At the r²SCAN level, Fe1 Ni3 in P6̄m2, no. 187 shows a site-resolved magnetic moment (Fe) of 2.87 Bohr magnetons. In the lab, Fe1 Ni3 (phase not stated) shows an ordered moment of 2.97 μB (for Fe, ordered alloy, order about 0.9 assumed, neutron diffraction). At the r²SCAN level, Ca2 Ge2 Ni1 Rh1 in P4̄m2, no. 115 shows a site-resolved magnetic moment (Ni) of 0.49 Bohr magnetons and a site-resolved magnetic moment (Rh) of 0.26 Bohr magnetons. At the r²SCAN level, Ti5Co6Cu in Immm shows a site-resolved magnetic moment (Cu) of -0.15 Bohr magnetons. According to r²SCAN, Ba1 In2 Sr2 in P4/mbm, no. 127 has a site-resolved magnetic moment (Sr) of 0.05 Bohr magnetons and a site-resolved magnetic moment (In) of 0.10 Bohr magnetons. According to r2SCAN+U, F12 Fr2 Rb1 V3 in R3̄, no. 148 has a site-resolved magnetic moment (V) of 1.51 Bohr magnetons. At the r²SCAN level, As4 Cr1 La2 Ni3 in P4̄m2, no. 115 shows a site-resolved magnetic moment (La) of 0.06 Bohr magnetons and a site-resolved magnetic moment (Cr) of 3.34 Bohr magnetons. According to r2SCAN+U+rVV10, Cs2 Cu1 I6 Mn1 in I4/mmm, no. 139 has a site-resolved magnetic moment (Cu) of -0.28 Bohr magnetons and a site-resolved magnetic moment (Mn) of 4.45 Bohr magnetons. At the r²SCAN level, Co4 Ga1 Y1 in F4̄3m, no. 216 shows a site-resolved magnetic moment (Y) of -0.23 Bohr magnetons and a site-resolved magnetic moment (Co) of 1.82 Bohr magnetons. As measured, Co4 Ga1 Y1 (alloy, P6/mmm) has an ordered moment of 0.7 μB (for Co, 2 K, powder neutron diffraction).